Task: estimate the r²SCAN result for rhombohedral PtCo₂Ni₂Si₁₀ (space group R3m).
Answer: D_calc 5.930 g/cc, mean nearest-neighbour distance 2.298 angstrom, unit-cell edge length a 3.814 angstrom, unit-cell edge length c 47.42 angstrom and mean distance between the platinum site and the 8 closest atoms 2.465 angstrom

Task: estimate the HSE06 result for cubic K₂MoO₄ (potassium molybdate) (space group Fd-3m).
Answer: D_calc 3.171 g/cc, mean nearest-neighbour distance 2.045 angstrom, unit-cell edge length a 9.992 angstrom and mean distance between the potassium site and the 6 closest atoms 2.748 angstrom
In the lab, K2MoO4 (monoclinic, C2/m) shows a density of 3.105 g/cm³ (X-ray powder diffraction).

Task: estimate the r²SCAN result for MoPt (space group Pmma) (-0.5% uniaxial strain along [100]).
Answer: unit-cell edge length a 4.453 angstrom, unit-cell edge length b 2.731 angstrom, unit-cell edge length c 4.962 angstrom, D_calc 16.02 g/cc, mean nearest-neighbour distance 2.731 angstrom and shortest Pt–X distance (X in the first shell) 2.731 angstrom
In experiments on MoPt (Pmma), a = 4.475, b = 2.729, c = 4.914 Å (on the paper's own axes). In experiments on unstrained MoPt (phase not stated), the density is 15.7 g/cm³ (approximate).

Task: estimate the r²SCAN+D3(BJ) result for monoclinic C₁₀H₁₀F₄N₂Zn (space group P2₁/c).
Answer: D_calc 1.961 g/cc, mean nearest-neighbour distance 1.226 angstrom, unit-cell edge length a 6.958 angstrom, unit-cell edge length b 17.54 angstrom, unit-cell edge length c 8.808 angstrom and angle β between the conventional lattice vectors a and c 109.2 °

Task: estimate the MS-B86bl result for orthorhombic AgSnTlS₃ (space group Cmcm) ((001) biaxial strain, ε = +1.6%).
Answer: volume 25.4 A^3/atom

Task: estimate the r²SCAN+D3(BJ) result for triclinic C₈H₂₀Cu₂I₂N₄S₄ (space group P-1) (pressurized to 1 GPa).
Answer: D_calc 2.498 g/cc, mean nearest-neighbour distance 1.280 angstrom, shortest I–X distance (X in the first shell) 2.558 angstrom, longest I bond length in the first coordination shell 2.633 angstrom and volume change -6.068 %

Q: What does PET-OMat-S (machine-learned potential) give for cubic ZrIrCo₄ (space group F-43m)?
A: The enthalpy of formation is -0.27 eV per atom.

Task: estimate the SOGGA result for cubic Mo₃As (space group Pm-3n) (remark: doubtful).
Answer: density of states N(E) averaged over approximately EF ± 0.2 eV 0.549 states/eV per atom